Calculated properties

| formula | space group | system | theory | remark | result | experiment |
|---|---|---|---|---|---|---|
| InTe | - | two-dimensional crystal, strained +0.5% along both in-plane axes | PBE | - | CBM effective mass 0.14 m0 | - |
| WN | P63mc | - | optB88-vdW | - | average volume per atom 12 Å^3/atom | WN (P-6m2): volume 10.23 Å³/atom (diffraction) |
| rutile SnO2 | - | - | PBE0@PBE | - | calculated band gap 3.4 eV | band gap 3.6 eV (300 K, optical) |
| NbFe6Si6 | P6/mmm | - | SevenNet-0 (machine-learned potential) | - | E_f -0.5 eV per atom | - |
| Ca2BaPAs | P4mm | (100) plane strained biaxially by +1.6% | PBE | - | average volume per atom 38 Å^3/atom | - |
| KPb2PCl2 | P-6m2 | at 2 GPa | LDA (VWN) | doubtful: the gap is so narrow that the bands may be crossed or inverted | calculated minimum vertical band gap 0.563 eV | - |
| SnSi2 | P3m1 | - | r2SCAN | - | bulk elastic modulus 72 GPa | - |
| PtCu2 | C2/m | - | PBEsol | - | density of states N(E) averaged over approximately EF ± 0.2 eV 0.490 states/eV per atom | - |
| Ga2AsBi | P-4m2 | at 1.5 GPa | r2SCAN | - | relative volume change -2.588 % | - |
| Al2GaInO6 | R3 | - | revPBE | - | calculated minimum vertical band gap 3.223 eV | - |
| defect chalcopyrite Al2HgSe4 | I-4 | - | MACE-MPA-0 (machine-learned potential) | - | average volume per atom 27 Å^3/atom | volume 24.99 Å³/atom (diffraction) |
| ScBN2 | R3m | on the lattice of GaBN2 | PBEsol | - | average distance from each atom to its closest neighbor 1.630 Å; mean distance d_avg of the 4 nearest atoms from the Sc site 1.920 Å | - |
| argutite (GeO2) | - | (001) plane strained biaxially by +0.8% | r2SCAN | - | average volume per atom 9 Å^3/atom | unstrained GeO2 (P42/mnm): volume 9.20 Å³/atom (diffraction) |
| Al2GaN2P | P21 | - | WC | doubtful | hole conductivity effective mass (directional harmonic mean) 0.470 m0 | - |
| TiCaO3 | P4mm | - | PBEsol | - | density ρ 3.880 g/cm^3; average distance from each atom to its closest neighbor 1.975 Å; lattice constant a 3.812 Å; mean distance d_avg of the 8 nearest atoms from the Ca site 2.575 Å | TiCaO3 (perovskite, Pnma): density 3.98 g/cm³ |
| Sc2MgGeO6 | P21/c | at p = 5 GPa | PBEsol | - | CBM effective mass 1.61 m0 | - |